1. TiC (space group P3m1): rVV10 formation energy 0.23 eV/atom; vs expt.: TiC (Fm-3m): formation enthalpy = -184.5 kJ/mol (298 K)
2. TiCaO₃ (space group Pm3̄m), with the lattice vectors of PbTiO₃: MACE-MPA-0 (machine-learned potential) VRH shear modulus G 83.99 GPa, Hill-averaged Young's modulus 209.0 GPa, elastic modulus C11 244.3 GPa, elastic modulus C12 82.01 GPa, elastic modulus C44 85.94 GPa; vs expt.: unstrained TiCaO3 (Pnma): shear modulus = 106 GPa (ultrasonic interferometry)
3. SnS, free-standing 2D crystal, with the lattice vectors of SnSe: LDA calculated E_gap 1.42 eV
4. cuprite (Cu₂O), uniaxially strained by -1.5% along [111]: PBE+U (remark: without LO-TO splitting) highest-frequency Γ mode without LO–TO splitting 591 cm^-1; vs expt.: unstrained Cu2O (cuprite, Pn-3m): highest zone-centre phonon = 605 cm⁻¹ (single crystal, infrared reflectance with Kramers-Kronig transformation)
5. MoWN (space group I4₁md), uniaxially strained by +2% along [110]: PBEsol mean atomic volume 11.9 Å³/atom
6. Nb2O5 (space group Pbam): PBEsol calculated E_gap 2.52 eV; vs expt.: Nb2O5 (phase not stated): band gap = 3.4 eV (n-type)
7. AlScP₂ (space group P3m1): LDA electron band mass 0.84 m0
8. ZnCa₂N₂ (space group I4/mmm): PBEsol+D3(BJ) VRH shear modulus G 48.89 GPa, Hill-averaged Young's modulus 126.4 GPa, elastic modulus C11 180.2 GPa, elastic modulus C12 55.53 GPa, elastic modulus C13 48.77 GPa
9. w-BN (space group P6₃mc): PBE mean atomic volume 6.0 Å³/atom; vs expt.: BN (F-43m): volume = 5.91 Å³/atom (diffraction)
10. NaZn2 (space group P6/mmm), at 16 GPa: LDA N(E) within ~0.2 eV of EF 0.251 states/eV per atom
11. AlInP₂ (space group P3m1): PBE εs 11.9
12. GeSiO₄ (space group P2₁), uniaxially strained by -0.8% along [001]: PBEsol (remark: doubtful) average distance from each atom to its closest neighbor 1.666 Å
13. ReWTe₄ (space group P6̄m2), under 3 GPa pressure: rev-vdW-DF2 a-axis length 3.522 Å, lattice parameter c 13.36 Å, theoretical density 10.19 g/cm^3, average distance from each atom to its closest neighbor 2.707 Å, shortest W nearest-neighbour distance 2.728 Å, longest W–neighbour distance in the first coordination sphere 2.728 Å
14. HfPbLi₂Se₄ (space group Pmm2), under 2 GPa pressure: PET-OMat-S (machine-learned potential) mean atomic volume 22.9 Å³/atom
15. B2 IrAl (space group Pm-3m), at 8 GPa: optB88-vdW N(E) within ~0.2 eV of EF 0.248 states/eV per atom, average Fermi velocity 3.920 10⁵ m/s
16. wurtzite MgTe, +1.5% isotropic strain within the (0001) plane: optB88-vdW softest optical mode frequency at q = 0 (negative if unstable) 48.08 cm^-1
17. Ga₄P₃N (space group P4̄3m): PBE formation energy -0.28 eV/atom
18. SrTiO3 (space group P4mm), +1.6% biaxial strain in the (001) plane: PBEsol strain energy 6.684 meV per atom, mean in-plane stress σ∥ (positive = tensile) 5.560 GPa
19. NbMoN2 (space group P3m1): PBE a-axis length 3.131 Å, lattice parameter c 5.973 Å, theoretical density 7.099 g/cm^3, average distance from each atom to its closest neighbor 1.968 Å, shortest N nearest-neighbour distance 1.952 Å, longest N–neighbour distance in the first coordination sphere 2.086 Å
20. CdPd₂Pt (space group C2/m), +0.75% isotropic strain within the (100) plane: PET-MAD-S 1.6 (machine-learned potential) mean atomic volume 16.1 Å³/atom
21. ReSeTe (space group P6̄m2), with the lattice vectors of WSeTe: LDA N(E) within ~0.2 eV of EF 0.969 states/eV per atom, highest spin magnetic moment among all atomic sites 0.000 μ_B
22. Bi₂TeI (space group R3̄m), -1.2% isotropic strain within the (0001) plane: PBE+D3(BJ) mean atomic volume 36.3 Å³/atom
23. gamma-HAlO₂ (space group Cmc2₁), -0.8% isotropic strain within the (010) plane: PBE+D3(BJ) longest O–neighbour distance in the first coordination sphere 1.956 Å, (010) out-of-plane strain 0.548 %
24. TiWS₄ (space group Imma), under 10 GPa pressure: PBEsol N(E) within ~0.4 eV of EF 0.449 states/eV per atom
25. rutile-type CuF₂ (space group P4₂/mnm): PET-OMat-S (machine-learned potential) mean atomic volume 11.6 Å³/atom; vs expt.: CuF2 (P21/c): volume = 11.57 Å³/atom (diffraction)
26. AlGa₂BP₄ (space group Pm), -1.5% isotropic strain within the (001) plane: RPBE+D3 strain energy 5.525 meV per atom, mean in-plane stress σ∥ (positive = tensile) -3.242 GPa
27. M-type LuTaO4 (space group C2/c): SevenNet-0 (machine-learned potential) mean atomic volume 12.0 Å³/atom; vs expt.: LuTaO4 (P2/c): volume = 11.92 Å³/atom (diffraction)
28. Ba₂MgTeO₆ (space group Fm3̄m): r2SCAN electron band mass 0.37 m0
29. NbNa₃O₈ (space group I4̄2m), -1% isotropic strain within the (001) plane: PW91 electron band mass 2.43 m0
30. GeS (space group Pnma), with the lattice vectors of GeSe: HSE06 calculated direct band gap 2.236 eV; vs expt.: unstrained GeS (Pnma): smallest direct gap = 1.6 eV (single crystal, room-temperature absorption)
31. Al₂InAs₃ (space group C222), uniaxially strained by -0.8% along [010]: PBEsol strain energy 0.325 meV per atom, σ_uniaxial (tensile > 0) -0.490 GPa
32. NbPtSe2Te2 (space group Pm): PBE+D3(BJ) N(E) within ~0.2 eV of EF 0.569 states/eV per atom